| Formula | Symmetry | Case | Method | Remark | Result | experimental value |
|---|---|---|---|---|---|---|
| SrCaCu2O4 | P4/mmm | -3% biaxial strain in the (110) plane | PBEsol | - | (110) out-of-plane strain 1.490 % | - |
| tin germanide SnGe7 | Pmm2 | (001) in-plane biaxial strain of +0.8% | PET-OMat-S (machine-learned potential) | - | E_strain 1.102 meV atom⁻¹; mean in-plane normal stress in the tension-positive convention 0.897 GPa | - |
| Sn2SSe | R-3m | - | PW91 | doubtful: it includes the strain energy of another functional's geometry | energy relative to the Pmm2 phase -5.43 meV atom⁻¹ | - |
| NiBNP | P-6m2 | biaxially strained by +2.4% in the (0001) plane, cell otherwise fixed | rev-vdW-DF2 | - | nearest-neighbor distance averaged over all atoms 1.861 Å; smallest first-neighbour distance of phosphorus 1.861 Å; longest P bond length in the first coordination shell 1.861 Å | - |
| Ti-Sn compound Ti2Sn | P63/mmc | (0001) in-plane biaxial strain of -0.5% | PBEsol | doubtful | density of electronic states g(E) within roughly 0.2 eV on either side of the Fermi level 0.609 states/eV per atom | - |
| wurtzite CdSe | P63mc | - | PBE | - | volume 30 A^3/atom | volume 28.05 Å³/atom (diffraction) |
| SnGeSi12 | R3m | (0001) in-plane biaxial strain of +0.75% | PBEsol | - | volume 21 A^3/atom | - |
| tetragonal ZrO2 | - | +3.6% uniaxial strain parallel to [110] | rigid-ion Morse (force field) | doubtful | E_strain 27.01 meV atom⁻¹; axial stress under uniaxial loading (tensile positive) 21.54 GPa | - |